At the rSCAN level, ordered Hf$_{0.25}$Ti$_{0.75}$Si$_{2}$ (space group #38) (remark: doubtful: it includes the strain energy of another functional's geometry) shows an energy of formation of -0.55 eV/atom.
According to DFT (PBEsol), MnFeCo$_{2}$Ni$_{4}$ (space group #25) ([001] axis strained uniaxially by +0.5%) has a longest distance from Co to its first shell of neighbours of 2.489 Å and a mean transverse strain of -0.173 %.
According to DFT (PBEsol), TiPtNi (space group #44) has a density of states within about 0.2 eV of the Fermi level of 0.687 states/eV per atom and a mean Fermi velocity of 3.171 10⁵ m/s.
According to DFT (PBEsol), baddeleyite-type hafnium dioxide (under 5 GPa) has a computed smallest direct gap of 4.175 eV. As measured, HfO2 (monoclinic, P21/c) at ambient pressure has a smallest direct gap of 5.61 eV (powder, 300 K, diffuse reflectance).
According to PBE+D3(BJ), tungsten disulphide (space group #194) (biaxial ε$_{∥}$ = -3%, (0001) plane) has a volume of 16.6 Å³/atom. Measurements on unstrained WS2 (P63/mmc) find a volume of 17.68 Å³/atom (diffraction).
At the DFT (PBEsol) level, ordered Zn$_{0.5}$Cd$_{0.5}$Se (space group #156) shows an elastic Debye temperature of 215.7 K.
According to r2SCAN+rVV10, Li (space group Fm-3m) has a volume of 20.9 Å³/atom. As measured, Li (Fm-3m) has a volume of 21.35 Å³/atom (diffraction).
At the DFT (PBE) level, hcp nickel shows a density of states within about 0.2 eV of the Fermi level of 1.962 states/eV per atom, a spin polarisation near the Fermi level of -83.39 % and a largest spin moment on one atom of 0.696 μB. As measured, Ni (Fm-3m) has an ordered moment of 0.62 μB (for Ni, neutron scattering).
At the rVV10 level, SnGeS2Te2 (space group Pm) (at 6 GPa) shows a computed band gap of 0.00 eV.
According to PBE+D3(BJ), Bi3SbS3Te3 (space group R3m) (-1% uniaxial strain along [1-100]) has a mean electron mass of 0.33 m_e.
At the DFT (PBE) level, lithium tantalate (space group #63) shows a computed band gap of 3.66 eV. Experimentally, LiTaO3 (R3c) has a band gap of 4.5 eV (UV absorption edge).
At the PET-OMAD-S (machine-learned potential) level, ZrTa2C3 (space group P-3m1) (remark: without LO-TO splitting) shows a top optical phonon of 677 cm-1.
According to MACE-MPA-0 (machine-learned potential), FeCoPd (space group #156) has a bulk modulus of 155 GPa.
At the DFT (PBEsol) level, an atomically thin sheet of diphosphorus triselenide (-1% in-plane uniaxial strain perpendicular to the shortest lattice vector) shows a transverse strain in the plane of 1.056 %.
According to DFT (LDA), As2Se3 (space group C2/m) (+1.5% biaxial strain in the (100) plane) has an energy relative to the unstrained cell of 3.372 meV/atom and a mean in-plane stress, positive in tension of 1.588 GPa.
According to DFT (PBEsol), In$_{2}$GeSiO$_{7}$ (space group #8) ([010] axis strained uniaxially by -2%) has a lattice constant a of 6.643 Å, a lattice constant b of 8.595 Å, a lattice constant c of 4.879 Å, a density of 5.385 g/cm³, a mean distance to the nearest neighbour of 1.761 Å and a shortest distance from Si to its first shell of neighbours of 1.615 Å.